DFT results

DFT (r2SCAN) gives Cu2AgPS4 [Pmn21, no. 31] a lattice constant a of 7.630 Å, a lattice constant b of 6.270 Å and a lattice constant c of 6.175 Å. Experiment gives Cu2AgPS4 (Pmn21) a = 7.632, b = 6.292, c = 6.176 Å (single crystal, 293 K, single-crystal X-ray diffraction, on the paper's own axes).
DFT-LDA gives a Va_F^{×} center (3-fold site) in Cs2SbOF5 [I4mm, no. 107] (36-atom cell, from the pure elements) (remark: doubtful: it includes the strain energy of another functional's geometry) a defect formation energy of 4.07 eV.